stannite Cu2MnSnS4: theory against experiment

Néel temperature. Calculations give 15 K with DFT (r2SCAN). Measurements give 8.8 K (for Mn, of the Mn moments, by neutron diffraction and magnetic susceptibility, on a single crystal).

Band gap. Calculations give 0.19 eV with PBE+U, 0.63 eV with PBEsol+DMFT, 1.00 eV with r2SCAN+U, 0.00 eV with DFT (PBE), 0.00 eV with RPBE, 0.00 eV with BEEF-vdW, 1.34 eV with hybrid DFT (HSE06), 0.00 eV with DFT (LDA), 0.00 eV with SCAN, 0.00 eV with DFT (PBEsol), 0.00 eV with AM05, 0.42 eV with DFT (r2SCAN), 0.00 eV with rSCAN and 0.00 eV with r2SCAN+rVV10. In the lab it is 1.59 eV (stannite, direct).

Net moment. Calculations give 0.622 μB/atom with SCAN, 0.625 μB/atom with HSEsol, 0.601 μB/atom with DFT (PBEsol), 0.621 μB/atom with AM05, 0.622 μB/atom with MS2, 0.621 μB/atom with BEEF-vdW, 0.62 μB/atom with DFT (r2SCAN), 0.625 μB/atom with hybrid DFT (HSE06), 0.595 μB/atom with DFT (LDA), 0.612 μB/atom with DFT (PBE), 0.606 μB/atom with RPBE, 0.604 μB/atom with vdW-DF-cx, 0.601 μB/atom with optB86b-vdW and 0.624 μB/atom with PBE+U. Experiment gives 0.5875 μB (saturation moment per atom, in a saturating field, 1.4 K, vibrating-sample magnetometry).